First-principles data

formula	symmetry	case	method	remark	result	measured
orthorhombic Ag₂GeSTe₂	Cmc2₁	ε_[100] = +1.6%, uniaxial	PBEsol	-	cell volume per atom 27.1 A^3/atom	-
orthorhombic PtFeNi₄	Pmmm	-	MACE-MPA-0 (machine-learned potential)	without LO-TO splitting	highest Γ-point phonon frequency 244 cm-1	-
monoclinic CsTiSe₂	C2/c	-	PBEsol+DMFT	-	max. long-lived d moment (PM state) 0.719 μB; largest instantaneous d-shell magnetic moment 1.578 μB	-
tetragonal EuCu₄P₃	P4/mmm	-	LDA+U	-	cell volume per atom 14.3 A^3/atom	volume = 15.31 Å³/atom (293 K, diffraction)
orthorhombic germania	Ama2	-	r²SCAN	-	strong-absorption onset (α = 10 μm⁻¹) 5.242 eV; optical reflectivity at a wavelength of 589 nm 6.032 %; index of refraction n for 589 nm light 1.651; imaginary part of the refractive index at 589 nm 0.000; index of refraction n for 193 nm light 1.926	GeO2 (amorphous): refractive index = 1.607 (at 589 nm)
tetragonal UNiC₂	P4/nmm	-	PBEsol	-	enthalpy of formation -0.17 eV atom⁻¹	-
trigonal LaLuCu₂O₄	P3̄m1	-	SevenNet-l3i5 (machine-learned potential)	-	c44 11.17 GPa; νH 0.385; isotropic aggregate VP 4.717 km/s; vt (polycrystal) 2.040 km/s; Debye characteristic temperature from elastic data 269.4 K	-
Ti3Ni4	I4/mmm	-	r²SCAN	-	c33 268.7 GPa; c44 73.63 GPa; νH 0.373	-